Computed values

La3Ga5SnO14 [P321] was studied in r2SCAN meta-GGA, where its heat of formation equals -2.65 eV atom⁻¹.
the barium yttrium iron oxide BaYFe4O7 [C2] was studied in r2SCAN+U, where its heat of formation equals -2.23 eV atom⁻¹.
Mg1 Na1 O7 P2 Rb1 [Cmc2_1] was studied in r2SCAN meta-GGA, where its heat of formation equals -2.61 eV atom⁻¹.
F2 O1 Se1 [P2_1] was studied in r2SCAN+rVV10, where its heat of formation equals -1.39 eV atom⁻¹.
rhombohedral CsGeBr3 [R3m] was studied in r2SCAN+rVV10, where its heat of formation equals -1.24 eV atom⁻¹.
the cobalt platinum oxide CoPtO2 [R-3m] was studied in r2SCAN meta-GGA, where its heat of formation equals -1.08 eV atom⁻¹.
the strontium iron niobium oxide Sr2FeNbO6 [P2_1/c] was studied in r2SCAN+U, where its heat of formation equals -2.95 eV atom⁻¹.
the lithium cobalt tin sulfide Li2CoSnS4 [Pc] was studied in r2SCAN meta-GGA, where its heat of formation equals -0.92 eV atom⁻¹.
the gallium aluminum arsenide GaAl2As3 [Cc] was studied in r2SCAN meta-GGA, where its heat of formation equals -0.56 eV atom⁻¹.
the silver copper indium telluride Ag3CuIn4Te8 [P-4] was studied in r2SCAN+rVV10, where its heat of formation equals -0.32 eV atom⁻¹.
cubic double perovskite Sr2NiMoO6 was studied in r2SCAN+U, where its heat of formation equals -2.49 eV atom⁻¹. In the lab, Sr2NiMoO6 (I4/m) shows a formation enthalpy of -2418 kJ/mol (powder, 298.15 K, drop solution calorimetry).
Within r2SCAN meta-GGA, the barium calcium palladium oxide Ba3CaPdO6 [R-3c] is found to have a heat of formation of -2.45 eV atom⁻¹.
Within r2SCAN meta-GGA, Cu3TaSe2S2 [Cmm2] is found to have a heat of formation of -0.66 eV atom⁻¹.
Within r2SCAN meta-GGA, the strontium molybdenum oxide SrMoO4 [P2_1/c] is found to have a heat of formation of -2.72 eV atom⁻¹. Measurements on SrMoO4 (I41/a) find a formation enthalpy of -369.8 kcal/mol, or -2.673 eV/atom (298 K).
double perovskite NaLa2OsO6 was studied in r2SCAN meta-GGA, where its heat of formation equals -2.65 eV atom⁻¹.
Within r2SCAN meta-GGA, Cu2O3 [Fdd2] is found to have a heat of formation of -0.55 eV atom⁻¹.